Calculated properties

crystal & symmetry & case & functional & remark & average volume per atom [Å³/atom] & experimental value \\
\hline
tetragonal thorium nitride bromide (ThNBr) & No. 129 & - & HSE06 & doubtful: it relaxed to a cell whose proportions differ from the given one's by over 8% & 24.1 & - \\
orthorhombic Al3 Ru1 & No. 59 & - & r2SCAN & - & 15.0 & - \\
monoclinic cobalt tribromide (CoBr$_3$) & No. 12 & - & rVV10 & - & 24.6 & - \\
tetragonal Co4 Zn1 & No. 87 & at 16 GPa & PBEsol & - & 10.1 & - \\
orthorhombic Be1 Cd4 Te5 & No. 44 & - & PBEsol & - & 31.4 & - \\
monoclinic Co1 Ni1 Zr2 & No. 11 & at 8 GPa & r2SCAN & - & 15.5 & - \\
monoclinic Hg1 Li2 Se3 Si1 Te1 & No. 8 & - & PBEsol & - & 24.9 & - \\
CaCdOSe & P63mc & - & PBEsol & - & 20.5 & - \\
rhombohedral Bi1 Cd1 In1 Te1 & No. 160 & - & PET-OMat-S (machine-learned potential) & - & 38.6 & - \\
tetragonal Al4 Hf1 Pt5 & No. 123 & - & r2SCAN+SOC & - & 15.1 & - \\
cubic C1 Mn3 Zn1 & No. 221 & -2.4% isotropic strain within the (110) plane & r2SCAN & - & 12.1 & - \\
tetragonal Co2 Pt1 Si2 & No. 127 & - & r2SCAN & - & 11.6 & - \\
orthorhombic I5 Li2 Rb3 & No. 71 & - & r2SCAN & - & 38.8 & - \\
orthorhombic Hg3 Mg1 S2 Se2 & No. 35 & - & PBEsol & - & 26.3 & - \\
V5RhSi2 & P-4m2 & - & r2SCAN+SOC & - & 12.7 & - \\
tetragonal Ge1 O4 Sn1 & No. 119 & - & MACE-MPA-0+D3(BJ) (machine-learned potential) & - & 12.4 & - \\
monoclinic calcium tungsten oxide (CaWO$_4$) & No. 13 & -0.8% isotropic strain within the (100) plane & PBEsol & - & 12.6 & unstrained CaWO4 (I41/a): volume 13.02 Å³/atom (298 K, diffraction) \\
tetragonal Ag1 Cu1 Ti2 & No. 99 & - & LAK & - & 16.3 & - \\
tetragonal Co2 Ni1 Pd1 Zr8 & No. 89 & - & HSE06 & - & 18.6 & - \\
orthorhombic Ba3 S1 Se2 & No. 71 & - & PET-OMAD-S (machine-learned potential) & - & 34.2 & - \\
L12 TiPd$_3$ & - & under uniaxial strain of +1.5% in the [111] direction & MEAM (force field) & - & 15.0 & unstrained TiPd3 (Pm-3m): volume 13.94 Å³/atom (diffraction) \\
TlAlSSe & Pm & - & PET-MAD-S 1.6+D3(BJ) (machine-learned potential) & - & 26.3 & - \\
monoclinic As1 Cd2 Sb3 Si2 & No. 5 & - & HSE06 & - & 28.6 & - \\
orthorhombic Au4 Rb4 S1 Se2 Te1 & No. 44 & - & r2SCAN & - & 33.7 & - \\